Simulation summary

[r2SCAN] ordered Zr₀.₅Ti₀.₅Zn in P4/mmm: cell volume per atom = 16.7 A^3/atom
[r2SCAN] ScMgPt₂ in Cmmm: cell volume per atom = 16.6 A^3/atom
[r2SCAN+rVV10] InSnSb in R3m: cell volume per atom = 29.1 A^3/atom
[r2SCAN] Hf₈Ti₂FeSb₅ in I422: cell volume per atom = 20.2 A^3/atom
[r2SCAN] Li₂SrCrN₃ in Pbca: cell volume per atom = 12.4 A^3/atom; vs experiment: volume = 12.65 Å³/atom (diffraction)
[r2SCAN+rVV10] ordered KLiTe₀.₅Se₀.₅ in P4mm: cell volume per atom = 26.7 A^3/atom
[r2SCAN+U] K2Fe(SO4)2·2H2O in P-1: cell volume per atom = 11.7 A^3/atom
[r2SCAN] CdP₃ in Pmmn: cell volume per atom = 21.2 A^3/atom
[r2SCAN] CaB3O5(OH) in Pna21: cell volume per atom = 9.3 A^3/atom
[r2SCAN+U] bismuth chromite (BiCrO₃) in R3m: cell volume per atom = 12.3 A^3/atom; vs experiment: BiCrO3 (C2/c): volume = 11.79 Å³/atom (130 K, diffraction)
[r2SCAN] HfSnS₂ in R-3m: cell volume per atom = 23.7 A^3/atom
[r2SCAN+rVV10] mercuric bromide (HgBr₂) in P-3m1: cell volume per atom = 29.4 A^3/atom; vs experiment: HgBr2 (Cmc21): volume = 32.73 Å³/atom (diffraction)